Computed values

Task: estimate the HSE result for monoclinic cobalt phosphoselenide [P2_1/c, no. 14].
Answer: calculated band gap 0.92 eV

Q: What does r²SCAN give for RaBi2O6 [P-31m]?
A: The calculated band gap is 1.71 eV.

Q: What does r²SCAN give for WTi2Al3 [Amm2] (on the lattice of WTi2Si3)?
A: The calculated band gap is 0.00 eV.

Q: What does HSE give for triclinic CuAs2O6 [P-1, no. 2]?
A: The calculated band gap is 3.85 eV.

Task: estimate the GW (G0W0 from HSE06) result for C18H14O2Se2 [P-1] (-0.75% biaxial strain in the (010) plane).
Answer: calculated band gap 2.12 eV

Q: What does HSE give for triclinic Mg4SiGe3P2As6 [P1, no. 1] (+0.75% [001] uniaxial strain)?
A: The calculated band gap is 1.88 eV.

When TiTe2 (P-3m1) is measured, the band gap is 0 eV (metallic, no gap).
Q: What does HSE06+D3(BJ) give for hexagonal titanium ditelluride [P6_3mc, no. 186]?
A: The calculated band gap is 0.00 eV.

Q: What does HSE give for Cd4HgSe2Te3 [R3m] (+1.2% uniaxial strain along [11-20])?
A: The calculated band gap is 0.70 eV.

Measurements on unstrained P (A17, Cmce) find a band gap of 0.3 eV.
Task: estimate the vdW-DF-cx result for rhombohedral phosphorus [R-3m, no. 166] (-1.2% [0001] uniaxial strain).
Answer: calculated band gap 2.83 eV

Task: estimate the HISS result for monoclinic Ta5Al [C2/m, no. 12] (under an applied pressure of 6 GPa).
Answer: calculated band gap 0.00 eV

Task: estimate the HISS result for Ni2CuAl [P4/mmm].
Answer: calculated band gap 0.00 eV

When CdS (P63mc) is measured, the band gap is 2.58 eV (at 1.3 K).
Task: estimate the HSE result for trigonal cadmium sulfide [P3_121, no. 152].
Answer: calculated band gap 1.61 eV

Task: estimate the GGA-PBEsol result for orthorhombic Cu3Bi [Pmmn, no. 59] (in the Cu3Sn lattice).
Answer: calculated band gap 0.00 eV

In experiments on unstrained Cr (Im-3m), the band gap is 0 eV (a metal, no gap).
Task: estimate the vdW-DF result for Cr [Im-3m] (+1% biaxial strain in the (001) plane, other dimensions held).
Answer: calculated band gap 0.00 eV

Q: What does HSE06+D3 give for monoclinic ZrSn2S4Se2 [C2/m, no. 12] (biaxial ε_∥ = +3%, (001) plane)?
A: The calculated band gap is 1.01 eV.

Task: estimate the HSE result for tetragonal Co4Ni4N [I4/mmm, no. 139] (under uniaxial strain of +3.6% in the [001] direction, other dimensions fixed).
Answer: calculated band gap 0.00 eV

Q: What does HSE give for tetragonal NbCoSe2 [P-4m2, no. 115] (biaxial ε_∥ = +1.2%, (001) plane)?
A: The calculated band gap is 0.00 eV.

Task: estimate the vdW-DF result for hexagonal Sr5Ga5Si [P-6m2, no. 187].
Answer: calculated band gap 0.00 eV

Task: estimate the HSE06+D3 result for triclinic BSeS [P-1, no. 2].
Answer: calculated band gap 2.84 eV

Experiment gives unstrained Ti2Co (Fd-3m) a band gap of 0 eV (a metal, no gap).
Q: What does PBEsol+DMFT give for tetragonal Ti2Co [I4/mmm, no. 139] (-1.2% [110] uniaxial strain)?
A: The calculated band gap is 0.00 eV.

In experiments on YScO3 (amorphous), the band gap is 6.0 eV (film).
Q: What does DD-PBE0 give for orthorhombic perovskite yttrium scandate (+1% [100] uniaxial strain)?
A: The calculated band gap is 6.57 eV.

Task: estimate the MS-PBEl result for rhombohedral Ga7P2AsSb4 [R3m, no. 160].
Answer: calculated band gap 0.00 eV

Q: What does HSE give for δ-NbNi3 (+2.25% shear deformation between [010] and [100])?
A: The calculated band gap is 0.00 eV.

Task: estimate the HSE result for trigonal Sn2Mg2SSe3 [P3m1, no. 156].
Answer: calculated band gap 1.44 eV

Task: estimate the HSE06+D3 result for InGeTe3 [R-3].
Answer: calculated band gap 1.22 eV

Task: estimate the r²SCAN result for Y2Pt4ZnPb3 [P-4m2].
Answer: calculated band gap 0.00 eV

Task: estimate the BEEF-vdW result for tetragonal Ba5AuZn4 [P4/mmm, no. 123] (under uniaxial strain of +1.5% in the [100] direction, other dimensions fixed).
Answer: calculated band gap 0.00 eV

Q: What does PBEsol+U+SOC give for half-Heusler TbPtBi (in the TbPtSb lattice)?
A: The calculated band gap is 0.00 eV.

Q: What does HSEsol give for Zn3Sn3Se5Te [C2/m]?
A: The calculated band gap is 0.00 eV.

Q: What does GGA-PBEsol give for rhombohedral Co4MnVS8 [R3m, no. 160] (remark: doubtful)?
A: The calculated band gap is 0.00 eV.

Q: What does vdW-DF-cx give for monoclinic Ta2Au [C2/m, no. 12]?
A: The calculated band gap is 0.00 eV.

Task: estimate the DFT-LDA result for rhombohedral HfTiFe3As2 [R3m, no. 160].
Answer: calculated band gap 0.60 eV